Computed values

compound; symmetry; case; method; remark; G0W0-corrected r2SCAN minimum direct band gap [eV]; Eg,dir − Eg (G0W0 on r2SCAN) [eV]; observed
Hg1 I6 Pt2; P-1; start: r²SCAN; G0W0 from r2SCAN; -; 2.20; 0.19; -
O3 W1; P2_1/c; -; G0W0 from r2SCAN; -; 3.29; 0.00; O3 W1 (monoclinic, P21/c): band gap 2.8 eV
F6 Na1 P1; Fm-3m; start: r²SCAN; G0W0 from r2SCAN; -; 13.48; 0.00; -
CsRbHgCl4; Ama2; start: r²SCAN; G0W0 from r2SCAN; -; 5.88; 0.00; -
double perovskite LiSr2ReO6; I4/m; -; G0W0 from r2SCAN; -; 3.82; 0.00; -
As7 Cs2 Rb1; P1; start: r²SCAN; G0W0 from r2SCAN; -; 2.22; 0.00; -
Au1 I4 Li1; P2_1/c; start: r²SCAN; G0W0 from r2SCAN; -; 1.56; 0.19; -
B2 Be2 O5; P2_1; start: r²SCAN; G0W0 from r2SCAN; -; 12.01; 0.42; -
F6 Si1 Sr1; R-3; -; G0W0 from r2SCAN; -; 12.90; 0.00; -
Mg1 O4 S1; Cmcm; -; G0W0 from r2SCAN; -; 9.80; 0.07; -
Cl1 H3 Li1 N1; Cmc2_1; start: r²SCAN; G0W0 from r2SCAN; -; 8.69; 0.00; -
Er1 H1 Te1; P-6m2; -; G0W0 from r2SCAN; 4f levels left out; 2.70; 0.11; -
inverse perovskite LiSrH3; Pm-3m; -; G0W0 from r2SCAN; -; 5.14; 1.20; -
In2 S4 Zn1; R3m; start: r²SCAN; G0W0 from r2SCAN; -; 1.35; 0.00; In2 S4 Zn1 (hexagonal, P63mc): band gap 2.4 eV (powder, UV-vis diffuse reflectance)
Cs1 O2 Tl1; R-3m; start: r²SCAN; G0W0 from r2SCAN; -; 2.44; 0.19; -
Ba1 Li1 Sb1; Pnma; start: r²SCAN; G0W0 from r2SCAN; -; 1.38; 0.00; -
Cs2TlAlF6; Fm-3m; start: r²SCAN; G0W0 from r2SCAN; -; 9.17; 0.25; -
TlRhSnBr6; R3; start: r²SCAN; G0W0 from r2SCAN; -; 2.75; 0.13; -
Si2O3(OH)2; C2; start: r²SCAN; G0W0 from r2SCAN; -; 9.64; 0.03; -